First-principles data

| compound | space group | system | method | remark | result | measured |
|---|---|---|---|---|---|---|
| Ca2V2O7 | #12 | - | DFT (r2SCAN) | - | bulk modulus 79 GPa | - |
| AgCuCdSnTe4 | #82 | - | hybrid DFT (HSE06) | - | theoretical direct gap Eg^dir 0.61 eV; theoretical energy gap including spin-orbit interaction 0.37 eV | - |
| monoclinic PdSe2 | - | - | hybrid DFT (HSE06) | - | formation enthalpy -0.38 eV/atom | - |
| β-brass (CuZn) | #221 | - | r2SCAN+rVV10 | - | shear modulus 43 GPa; Young's modulus 117 GPa | shear modulus 36.9 GPa (298 K, Hill average of single-crystal elastic constants, ultrasonic); CuZn (bcc): Young's modulus 98.067 GPa (polycrystal) |
| rhombohedral BaTiO3 | - | - | the study of doping limits (r2SCAN, against HSE06's band edges) | - | p-type pinning energy relative to the VBM 1.04 eV; n-type doping limit below the CBM -0.58 eV | - |
| Na2CuTaSe4 | #15 | (20-3)-oriented surface | DFT (r2SCAN) | perhaps lowered by a distortion | surface energy per unit area 0.12 J/m2 | - |
| AuCu3-type YIn3 | - | - | DFT (r2SCAN) | - | average vacancy-set energy 0.65 eV | - |
| CuAl2-type Mn2B | - | (103)-oriented surface | DFT (r2SCAN) | - | electron work function 4.51 eV | - |
| Ta2CoSi2 | #12 | - | DFT (r2SCAN) | - | bulk modulus 230 GPa | - |
| Cu4Au3Al | P4/mmm | - | DFT (r2SCAN) | - | atomic volume 14.2 Å3/atom | - |
| Au7Sb | #225 | (111)-oriented surface | BEEF-vdW, on RPBE's structures | - | H adsorption energy (BEEF-vdW) 0.26 eV; adsorption energy ΔE_ads of OOH calculated with the BEEF-vdW functional 3.57 eV; BEEF-vdW adsorption energy difference E_ads(H) − E_ads(OOH) -3.32 eV | - |
| Ag2Al2Te3Se | C2 | (20-1) surface | r2SCAN+rVV10 | - | surface energy per unit area 0.49 J/m2 | - |
| natisite-type Na2TiGeO5 | - | neutral O-site vacancy (VO), under oxygen-rich conditions | DFT (r2SCAN) | - | E_form 4.17 eV | - |
| Ga4SnSb2Se | I-42m | - | the study of doping limits (r2SCAN, against HSE06's band edges) | - | n-type doping limit below the CBM 0.318 eV; p-type pinning energy relative to the VBM 0.15 eV | - |
| Ca7Mg24ZnO32 | #69 | - | r2SCAN0 | - | theoretical density 3.69 g/cc; decomposition energy (negative if stable) 97 meV atom⁻¹ | - |
| AgMgGaSe3 | #20 | - | hybrid DFT (HSE06) | - | net magnetization 0.00 Bohr magnetons per atom | - |
| ScZr2Sn | #63 | - | DFT (r2SCAN) | - | theoretical density 6.42 g/cc; decomposition energy (negative if stable) 62 meV atom⁻¹; cohesive energy per atom 5.08 eV/atom; total DOS at the Fermi energy 0.84 per eV per atom | - |
| TiSn2O6 | #136 | - | r2SCAN for the defects, against the other code's G0W0 band edges | - | p-type pinning energy E_pin(p) − E_VBM(G₀W₀) 1.26 eV; n-type dopability limit EC − EF (EC from one-shot GW) -0.36 eV | - |
| GaGeO3 | #162 | - | DFT (r2SCAN) | - | maximum eigenvalue of the hole effective-mass tensor 1.94 m₀; energy separation to the next band at the valence band maximum 0.99 eV; minimum energy spacing between the highest and second-highest valence bands near the band edge 0.87 eV; depth of the highest opposite-spin valence state below the valence band maximum 0.00 eV | - |
| BaSbF5 | #57 | - | r2SCAN+rVV10 | - | net magnetization 0.00 Bohr magnetons per atom | - |
| Fe3Ge | #221 | - | DFT (r2SCAN) | - | atomic volume 12.3 Å3/atom | Fe3Ge (P63/mmc): volume 12.21 Å³/atom (diffraction) |
| BaSrSiS4 | P21/m | - | hybrid DFT (HSE06) | - | net magnetization 0.00 Bohr magnetons per atom | - |
| Cd5Al2Te8 | #119 | neutral Cd-site vacancy (VCd), under cadmium-rich conditions | r2SCAN+rVV10 | - | E_form 1.79 eV | - |
| CaZn2N2 | P-3m1 | - | an optimally tuned hybrid with spin-orbit coupling | - | theoretical band-gap energy 1.78 eV | band gap 1.8 eV (trigonal P-3m1, powder, 300 K, diffuse reflectance) |